Simulation summary

| Formula | Space group | Case | Method | Remark | Result | measured |
|---|---|---|---|---|---|---|
| Mn₃Se₄ | Fd3̄m | - | BEEF-vdW | - | magnetic moment 0.44 Bohr magnetons per atom | - |
| ordered Hf₂IrAs₀.₇₅P₀.₂₅ | Cm | cell parameters taken from Hf₈Ni₄As₃P | r2SCAN+rVV10 | - | calculated band gap 0.00 eV | - |
| IrCo2NiSi4 | Pmmm | - | PBEsol | - | calculated band gap 0.00 eV | - |
| AgAlO₂ | Pna2₁ | +0.5% [010] uniaxial strain | r2SCAN | - | cell length a 5.381 Å; unit-cell parameter b 7.003 Å; cell length c 5.409 Å; volumetric mass density 5.436 g/cm3; mean nearest-neighbour distance 1.906 Å; minimum distance from Al to its nearest neighbors 1.755 Å | AgAlO2 (Pna21): a = 5.431, b = 6.98, c = 5.375 Å (diffraction, on the paper's own axes) |
| Pt10CuNi | P2/m | - | PET-OMat-S (machine-learned potential) | - | wavenumber of the lowest-lying optical phonon at the Brillouin zone centre (negative if imaginary) 10.63 cm⁻¹ | - |
| tetragonal Heusler MnRh₂Sb | - | - | LDA | - | mean density of states in a window of roughly ±0.2 eV centred on EF 0.406 states/eV per atom; mean magnitude of the group velocity on the Fermi surface 4.462 10⁵ m/s; spin polarisation in the vicinity of the Fermi level 5.78 %; highest spin moment of any atom 3.351 Bohr magnetons; E_MAE (easy axis > 0) -0.239 meV per atom; E_MCA/V (easy axis positive) -2.639 MJ/m³ | - |
| Cu2ZnSnO4 | P1 | - | rMS-RPBEl | doubtful: it includes the strain energy of another functional's geometry | ΔE vs. C2/m order 18.98 meV per atom | - |
| Co₂NiPt₃ | P3m1 | - | PBEsol | - | formation energy per atom 0.01 eV/atom | - |
| CoNi₅ | P2/m | - | PBEsol | - | calculated band gap 0.00 eV | - |
| Mg3Nb6O11 | P-3m1 | +1.5% biaxial strain in the (10-10) plane | HSE06 | - | calculated Eg (direct) 1.650 eV; energy relative to the unstrained structure 5.726 meV per atom; average in-plane normal stress (+ tensile, − compressive) 5.463 GPa | - |
| GeSi3C3 | R3m | at 10 GPa | GFN1-xTB (tight binding) | - | calculated band gap 0.00 eV | - |
| CoIrScSn | F4̄3m | - | PET-OMat-S (machine-learned potential) | - | wavenumber of the lowest-lying optical phonon at the Brillouin zone centre (negative if imaginary) 142.0 cm⁻¹ | - |
| O₈V₃Zr | Cm | - | PBEsol | - | volume 12.0 A^3/atom | - |
| NbNi2Al | P4/mmm | on the lattice of NbPd2Al | PET-OMat-S (machine-learned potential) | - | single-crystal elastic constant C44 67.56 GPa; Poisson's ratio (Hill) 0.249; longitudinal wave velocity of the polycrystalline aggregate 4.846 km s⁻¹; isotropic aggregate VS 2.800 km s⁻¹; Debye temperature from elastic constants 371.7 K | unstrained NbNi2Al (Heusler, Fm-3m): Debye temperature = 300 K |
| HfIr₆Sn | P4/mmm | - | PET-OMat-S (machine-learned potential) | - | single-crystal elastic constant C44 163.1 GPa; Poisson's ratio (Hill) 0.273; longitudinal wave velocity of the polycrystalline aggregate 4.699 km s⁻¹; isotropic aggregate VS 2.625 km s⁻¹; Debye temperature from elastic constants 347.3 K | - |
| C₂FeLu | P4/nmm | - | r2SCAN | - | isotropic aggregate VS 3.227 km s⁻¹; Debye temperature from elastic constants 477.3 K | - |